Computed values

compound; symmetry; system; theory; remark; result; measured
TaScLi2S4; P2/m, #10; under uniaxial strain of +1.5% in the [010] direction; optB88-vdW; -; computed E_gap 0.0 eV; -
ZrSi2O6; C222; -1.2% biaxial strain in the (001) plane; HSE06@PBE; -; computed E_g (direct) 6.986 eV; -
GeSi2O6; C222; +1% biaxial strain in the (100) plane; HSE06@PBE; -; computed E_gap 6.3 eV; -
InB7N8; Imm2; -; MACE-MPA-0 (machine-learned potential); doubtful: it includes the strain energy of another functional's geometry; E_f -0.5 eV per atom; -
WSSe; -; sheet; HSEsol; -; computed E_gap 2.4 eV; -
antifluorite potassium sulfide; -; -; GGA-PBE; -; computed E_g (direct) 2.534 eV; -
MgPbSe2; P-6m2, #187; -; PBE+D3(BJ); doubtful; density of states within about 0.2 eV of the Fermi energy 0.235 states/eV per atom; -
PAsO4; Pnma, #62; biaxial ε_∥ = -1%, (100) plane; rev-vdW-DF2; -; V/N 12 Å3/atom; unstrained PAsO4 (Pnma): volume = 12.71 Å³/atom (diffraction)